DFT results

CBr4 (I-42m), at 3 GPa / rVV10 / volume: 25 Å³ per atom [expt.: CBr4 (C2/c) at ambient pressure: volume = 31.88 Å³/atom (diffraction)]
SbSeI (P63mc) / rev-vdW-DF2 / volume: 33 Å³ per atom [expt.: SbSeI (Pnma): volume = 31.15 Å³/atom (diffraction)]
Cu2HfS2Se (C2/m) / PET-OMAD-S (machine-learned potential) / volume: 19 Å³ per atom
NiZn2In (P63/mmc) / PET-OMat-S (machine-learned potential) / lowest optical phonon at the zone centre (negative if imaginary): 55.82 cm⁻¹
CaSrSe4 (P4/nbm) / GGA-PBEsol / elastic constant C13: 24.54 GPa / elastic constant C33: 82.00 GPa / elastic constant C44: 28.10 GPa / median energy of the optical transitions: 4.151 eV / Poisson's ratio (Hill average): 0.256 / longitudinal speed of sound in a polycrystal: 4.252 km/s
CsCl-type CsBr (Pm-3m), -0.8% biaxial strain in the (110) plane / EV93 / calculated smallest direct gap: 5.290 eV [expt.: unstrained CsBr (CsCl type, Pm-3m): band gap = 7.3 eV (mostly low-temperature values)]
Sn3AgAu3 (Cm), under biaxial strain of -1% in the (100) plane / r2SCAN meta-GGA / lattice constant a: 13.39 Å / lattice constant b: 4.321 Å / lattice constant c: 5.541 Å / density: 11.35 g/cm³ / mean distance to the nearest neighbour: 2.778 Å / shortest distance from Sn to its first shell of neighbours: 2.716 Å
CuS (F-43m) / TM / density of states within about 0.2 eV of the Fermi level: 0.816 states/eV per atom / mean Fermi velocity: 4.947 10⁵ m/s
B5PAs4 (R3m) / r2SCAN-L / hole mass (harmonic mean over directions): 0.245 m_e
BiMnCa2O6 (C2/m) / GGA-PBEsol / net magnetic moment: 0.3 μB per atom
IrMgRbCl6 (P312) / GGA-PBEsol (remark: without LO-TO splitting) / highest zone-center phonon frequency: 330 cm⁻¹
EuCa6 (R-3), -1.2% biaxial strain in the (0001) plane / r2SCAN meta-GGA / spin polarisation near the Fermi level: 12.34 % / largest spin moment on one atom: 6.692 μB
hcp Ru (P63/mmc) / GW (G0W0@PBEsol) / density of states within about 0.2 eV of the Fermi level: 0.755 states/eV per atom / mean Fermi velocity: 6.769 10⁵ m/s
KLaF4 (P4/mmm), keeping the LaAgF4 lattice / PBEsol+U+D3(BJ) / bulk modulus: 84 GPa
HfGaAlMgO6 (R3) / MACE-MPA-0 (machine-learned potential) / elastic constant C44: 68.67 GPa / Poisson's ratio (Hill average): 0.289 / longitudinal speed of sound in a polycrystal: 6.561 km/s / transverse speed of sound in a polycrystal: 3.572 km/s / elastic Debye temperature: 542.6 K
In2Ga3Al2P7 (R3m), -0.75% uniaxial strain along [1-100] / GGA-PBEsol / hole mass (harmonic mean over directions): 0.287 m_e / energy relative to the unstrained cell: 0.462 meV/atom / uniaxial stress, positive in tension: -0.859 GPa
Ge7STe6 (R-3m) / r2SCAN meta-GGA / volume: 25 Å³ per atom
PbSnRh6 (Cm) / mBEEF (remark: doubtful: it includes the strain energy of another functional's geometry) / energy relative to the Cmmm order: -2.232 meV/atom
Na2CO3 (P63/mmc) / DFT-LDA / calculated band gap: 3.2 eV
PbCd3Se4 (Pm-3m), keeping the Cd3PbS4 lattice / r2SCAN meta-GGA / density of states within about 0.2 eV of the Fermi level: 0.120 states/eV per atom / shear modulus (Hill average): 37.33 GPa / Young's modulus (Hill average): 100.2 GPa / elastic constant C11: 198.4 GPa / elastic constant C12: 59.02 GPa / elastic constant C44: 23.92 GPa
Ti2ZrBa3O9 (Amm2) / rigid-ion Morse (force field) / volume: 13 Å³ per atom
Zn3CoLa (Pm-3m) / GGA-PBEsol / density: 6.955 g/cm³ / mean distance to the nearest neighbour: 2.462 Å / lattice constant a: 4.548 Å / mean distance from the La site to its 12 nearest neighbours: 3.216 Å
ReLi2Cl6 (P-31m) / DFT-LDA (remark: not the ground state) / net magnetic moment: 0.3 μB per atom
C24H16S2 (P21/c), pressure: 1 GPa / r2SCAN+D3(BJ)-ATM / volume: 9 Å³ per atom [expt.: C24H16S2 (P21/c) at ambient pressure: volume = 10.14 Å³/atom (293 K, diffraction)]
PtTiO4 (P2/m) / HSE06+D3(BJ) (remark: doubtful: it includes the strain energy of another functional's geometry) / formation energy: -1.8 eV per atom
V6PdPtSi4 (Pm), -3% [010] uniaxial strain / mBEEF / calculated band gap: 0.0 eV
Hf2CN4 (P-3m1), under biaxial strain of +3% in the (0001) plane / HSE06 hybrid DFT / strain normal to the (0001) plane: -1.934 %
Sc4AsTe4 (C2/m) / PET-OMAD-S (machine-learned potential) / lowest optical phonon at the zone centre (negative if imaginary): 63.37 cm⁻¹
NiPtRhMn (Pmmm) / GGA-PBEsol / calculated band gap: 0.0 eV
Ir3P2 (P-4m2) / vdW-DF-cx / calculated band gap: 0.0 eV
VNbI6 (P-31m), -1.5% [11-20] uniaxial strain / r2SCAN+D3(BJ) / volume: 36 Å³ per atom
MnI3 (P63/mcm), spins parallel / DFT-LDA / volume: 30 Å³ per atom